DFT results

With MACE-MPA-0 (machine-learned potential), we obtain for MnAl2O4 spinel [Fd-3m] (remark: not the ground state) a G_VRH of 71.35 GPa, an isotropic Young's modulus in the Voigt–Reuss–Hill (VRH) scheme of 189.8 GPa, a C11 of 243.6 GPa, a C12 of 157.8 GPa, a C44 of 100.4 GPa and a Voigt-Reuss-Hill Poisson ratio ν_VRH of 0.330. Experimentally, it has a shear modulus of 88.7 GPa (single crystal, Brillouin scattering), a C11 of 271.3 GPa (single crystal, Brillouin scattering), a C12 of 164.8 GPa (single crystal, Brillouin scattering) and a C44 of 124.9 GPa (single crystal, Brillouin scattering).

With PET-MAD-S 1.6 (machine-learned potential), we obtain for Mg4N2HF [Imma] a G_VRH of 54.08 GPa, an isotropic Young's modulus in the Voigt–Reuss–Hill (VRH) scheme of 136.7 GPa, a largest normal-mode wavenumber at the simulation cell's Brillouin-zone center of 845.0 1/cm, a Voigt-Reuss-Hill Poisson ratio ν_VRH of 0.264, a longitudinal wave speed cL in a polycrystal of 7.832 km/s and an isotropic aggregate VS of 4.438 km/s.

With BLYP, we obtain for PdCs2H4 [P42/mnm] a G_VRH of 4.39 GPa, an isotropic Young's modulus in the Voigt–Reuss–Hill (VRH) scheme of 11.55 GPa, a C11 of 17.09 GPa, a C12 of 9.73 GPa, a C13 of 6.15 GPa and a C33 of 16.59 GPa.

Calculations on Cu9Ag [C2/m] with EAM (force field) yield a G_VRH of 43.28 GPa, an isotropic Young's modulus in the Voigt–Reuss–Hill (VRH) scheme of 117.8 GPa, a Voigt-Reuss-Hill Poisson ratio ν_VRH of 0.361, a longitudinal wave speed cL in a polycrystal of 4.675 km/s, an isotropic aggregate VS of 2.182 km/s and a Debye temperature (elastic) of 315.9 K.